Calculations on lead on the tin site in orthorhombic cadmium stannate (site fraction 1/4) with HISS yield a theoretical maximum bandgap in the neighbourhood of the Fermi energy of 2.886 eV and a theoretical occupied-unoccupied gap of 2.886 eV. With GW (G0W0@r2SCAN), we obtain for a neutral vacancy on the chlorine sublattice in bis(hydrazine)manganese(II) chloride (MnN4H8Cl2) (C2/m, no. 12) (supercell of 45 atoms) (remark: doubtful) a theoretical maximum bandgap in the neighbourhood of the Fermi energy of 1.755 eV. Calculations on O4RhTa (P2/c, no. 13) with GGA-PBEsol yield a theoretical maximum bandgap in the neighbourhood of the Fermi energy of 0.521 eV and a theoretical occupied-unoccupied gap of 0.521 eV. Calculations on AlAs4BGa2 (R3m, no. 160) with HSE yield a theoretical maximum bandgap in the neighbourhood of the Fermi energy of 0.952 eV and a theoretical occupied-unoccupied gap of 0.952 eV. With MS1, we obtain for ordered Sc0.125In0.875N (C2/m, no. 12) a theoretical maximum bandgap in the neighbourhood of the Fermi energy of 0.476 eV and a theoretical occupied-unoccupied gap of 0.476 eV. With mBEEF, we obtain for ordered GeS0.4Se0.4Te0.2 (Cm, no. 8) a theoretical maximum bandgap in the neighbourhood of the Fermi energy of 0.279 eV and a theoretical occupied-unoccupied gap of 0.279 eV. Calculations on molybdenum on the silicon site in monoclinic Cu2S3Si (Cc, no. 9) (site fraction 1/6) with DSH yield a theoretical maximum bandgap in the neighbourhood of the Fermi energy of 1.966 eV, a theoretical occupied-unoccupied gap of 1.966 eV, a total spin moment per cell of 2 Bohr magnetons and a highest spin magnetic moment among all atomic sites of 1.333 Bohr magnetons. Experimentally, undoped Cu2S3Si (Cc) has a band gap of 2.56 eV (powder). With GGA-PBEsol, we obtain for Te substituting for Br (6-fold site) in RbLiBr2 (P4/nmm) (1 in 16) (remark: doubtful: the cell's symmetry or starting geometry may have kept it from a lower structure) a theoretical maximum bandgap in the neighbourhood of the Fermi energy of 3.077 eV and a theoretical occupied-unoccupied gap of 0.000 eV. With HSE, we obtain for LiTl2GaF6 (P-3m1) a theoretical maximum bandgap in the neighbourhood of the Fermi energy of 6.063 eV and a theoretical occupied-unoccupied gap of 6.063 eV. With GGA-PBEsol, we obtain for silicon on the arsenic site (site 2 of 4) in Al3As6Ga2In (R3, no. 146) (site fraction 1/24) a theoretical maximum bandgap in the neighbourhood of the Fermi energy of 0.696 eV and a theoretical occupied-unoccupied gap of 0.000 eV. Calculations on cadmium on the mercury site in AgCuHgSe4Si (I-4, no. 82) (site fraction 1/4) with LC-ωPBE yield a theoretical maximum bandgap in the neighbourhood of the Fermi energy of 5.449 eV and a theoretical occupied-unoccupied gap of 5.449 eV. Calculations on Nb substituting for Hf (6-fold site) in Ca4Hf4O11 (Pm) (1 in 8) with HSE yield a theoretical maximum bandgap in the neighbourhood of the Fermi energy of 3.245 eV, a theoretical occupied-unoccupied gap of 0.890 eV, a total spin moment per cell of 1 Bohr magnetons and a highest spin magnetic moment among all atomic sites of 0.537 Bohr magnetons.